Calculated properties

## KNaGa2Te4 [I422]
PET-OMAD-S+D3(BJ) (machine-learned potential) results
V/N: 26.8 Å³ per atom

## Mg2GeSiN4 [Pc, No. 7]
PET-MAD-S 1.6 (machine-learned potential) results
V/N: 11.2 Å³ per atom

## rocksalt InSe [Fm-3m, No. 225]
PBE+D3(BJ) results
V/N: 24.9 Å³ per atom

## HfTi2ZrO8 [P422, No. 89]
DFT (r2SCAN) results
V/N: 10.4 Å³ per atom

## SnGe3Si8 [P1, No. 1]
DFT (PBEsol) results
V/N: 21.7 Å³ per atom

## ScLaBiFeO6 [R3]
DFT (PBEsol) results
remark: not the ground state
V/N: 12.8 Å³ per atom

## rock-salt ScAs [Fm-3m]
DFT (LDA) results
V/N: 19.3 Å³ per atom
lab value: volume = 20.39 Å³/atom (diffraction)

## FeW3Co2Ni2 [Cmm2, No. 35]
DFT (PBEsol) results
V/N: 12.3 Å³ per atom